Simulation summary

With PET-OMAD-S (machine-learned potential), we obtain for Mg2GeO4 [Imma] a lowest optical phonon frequency at Γ (imaginary shown as negative) of 147.4 cm-1, an isotropic average of the lattice thermal conductivity tensor at 300 K of 17.94 W/m·K and an orientation-averaged phonon thermal conductivity at 300 K for isotopically pure material of 18.38 W/m·K.

With PET-MAD-S 1.6 (machine-learned potential), we obtain for CuBiOTe [P4/nmm] a volume of 19.6 Å³ per atom.

Calculations on GaAuO3 [Cmmm] with MACE-MPA-0 (machine-learned potential) yield an incompressibility of 119 GPa.

With HSE06+D3, we obtain for AlCl3 [R-3] (at 1.5 GPa) a lowest optical phonon frequency at Γ (imaginary shown as negative) of 121.0 cm-1.

With OFR2, we obtain for Ba2SrV2O8 [R-3m] an effective mass of electrons of 1.96 m_e.

With HSE06+D3(BJ), we obtain for SbSe2S3F [P1] a formation enthalpy of -0.44 eV/atom.

With r2SCAN meta-GGA, we obtain for ScMo2Al4 [I4/mmm] a density ρ of 4.957 g/cc, an avg. NN distance r_NN of 2.643 Å, a lattice constant a of 6.608 Å, a c-axis lattice parameter of 5.290 Å and a mean Mo-site bond distance (CN = 10) of 2.714 Å.

Calculations on C54 TiSi2 ((010)-plane biaxial strain: -1%) with r2SCAN meta-GGA yield a ρ(300 K) of 10.6 μΩ-cm. In the lab, TiSi2 (Fddd) shows a resistivity of 18 μΩ cm (bulk material, depends strongly on preparation).

With TPSSh, we obtain for Cs2NaAlCl6 [Fm-3m] a computed smallest direct gap of 5.322 eV.

Calculations on Pt2Ni2GeSi [P4mm] with r2SCAN meta-GGA yield a volume of 13.1 Å³ per atom.

Calculations on B2 CoSi with PBEsol+DMFT yield a largest long-lived d-shell local moment in the paramagnetic state of 0.257 Bohr magnetons, a largest instantaneous d-shell moment m_inst of 1.313 Bohr magnetons and a quasi-particle mass in units of the bare band mass of 1.444.

With DFT (PBEsol), we obtain for Pb2SnSe2Te [P3m1] a formation enthalpy of -0.45 eV/atom.

Calculations on Ga3BNSb3 [Amm2] with DFT (PBEsol) yield a mean density of states in a window of roughly ±0.2 eV centred on E_F of 0.205 states/eV per atom, a modulus of rigidity (Hill average) of 36.58 GPa, a VRH-averaged elastic modulus E of 93.97 GPa, a Poisson's ratio ν_H in the Hill approximation of 0.285, a longitudinal wave velocity of the polycrystalline aggregate of 4.518 km/s and a transverse sound velocity v_t of the polycrystalline aggregate of 2.479 km/s.

Calculations on Tl2O2ClI [Pmm2] with rVV10 yield a volume of 24.3 Å³ per atom.

Calculations on Ir2PdZn4 [I4/mmm] with DFT-LDA yield a volume of 14.4 Å³ per atom.

Calculations on VSnO2 [R-3m] with WC yield a net magnetization of 0.48 μ_B/atom.

Calculations on CuGeSbTe [R3m] (on the lattice of CuGeAsTe) with HSE12s yield a mean density of states in a window of roughly ±0.2 eV centred on E_F of 0.086 states/eV per atom.

Calculations on Zn5SSe3Te [R3m] with GW (G₀W₀@r2SCAN) yield a computed smallest direct gap of 1.632 eV.

With DFT-LDA, we obtain for MnAu2Ga [Fm-3m] a mean density of states in a window of roughly ±0.2 eV centred on E_F of 0.386 states/eV per atom, an average Fermi velocity of 7.749 10⁵ m/s, an electron spin polarization in an energy window around E_F of -14.28 % and a max. atomic spin moment m_s of 3.506 Bohr magnetons.

Calculations on BaSr2AlO [P4/mmm] (lattice fixed to that of BaSr2InO) with DFT (PBEsol) yield a mean density of states in a window of roughly ±0.2 eV centred on E_F of 0.837 states/eV per atom, an orientationally averaged unscreened plasma frequency of 2.771 eV, an ab-plane unscreened plasma frequency of 2.889 eV, an intraband plasma frequency ω_p (E ∥ c) of 2.519 eV, a product of resistivity and electron mean free path, averaged over directions of 21.43 10⁻¹⁶ Ω m² and a resistivity–mean free path product in the basal plane of 19.41 10⁻¹⁶ Ω m².

With r2SCAN meta-GGA, we obtain for Rb2ThAu2Se4 [C2/m] a computed E_gap of 1.23 eV.

With HSE06 hybrid DFT, we obtain for K2GeSnBi2 [P3m1] a formation enthalpy of -0.24 eV/atom.

With DFT (PBEsol), we obtain for Mg2SiGeSb4 [I-4] (remark: doubtful) a static k value of 16.5.

Calculations on NiSi2 [Fm-3m] with r2SCAN meta-GGA yield a ρ(300 K) of 11.5 μΩ-cm. Experiment gives NiSi2 (Fm-3m) a resistivity of 50 μΩ cm (295 K).

With WC, we obtain for BaS3 [P-421m] a computed E_gap of 1.26 eV. When BaS3 (P-421m) is measured, the band gap is 2.51 eV (nanostructure, diffuse reflectance).

With DFT (PBEsol), we obtain for NbS [P-6m2] an electron mean free path at 300 K of 5.175 nm.

With r2SCAN meta-GGA, we obtain for La2Ag4ZnIn3 [Amm2] (+6.75% shear strain between [100] and [010]) a mean density of states in a window of roughly ±0.2 eV centred on E_F of 0.613 states/eV per atom, a total energy per atom referenced to zero strain of 10.17 meV/atom and a shear stress component of 1.873 GPa.

With PET-MAD-S 1.6 (machine-learned potential), we obtain for TiPtGe [P-62m] (remark: without LO-TO splitting) an ω_max(Γ) of 277 cm-1.

With BEEF-vdW, we obtain for ZnIn3PTeSe3 [P1] a directional harmonic mean hole mass ⟨1/m_h*⟩⁻¹ of 0.203 m_e and a ΔH_mix relative to ZnIn3PTe4 (P1) and ZnIn3PSe4 (P1) of 4.189 meV/atom.

Calculations on Cs2KPdCl5F [Cm] (on the lattice of Rb2KPdCl5F) with r2SCAN meta-GGA (remark: without LO-TO splitting) yield an ω_max(Γ) of 486 cm-1.

Calculations on Ca2La4Sn2CN [I4/mmm] with WC yield a volume of 26.0 Å³ per atom.

Calculations on BaPd2 [P6/mmm] with optB88-vdW yield a formation enthalpy of -0.55 eV/atom.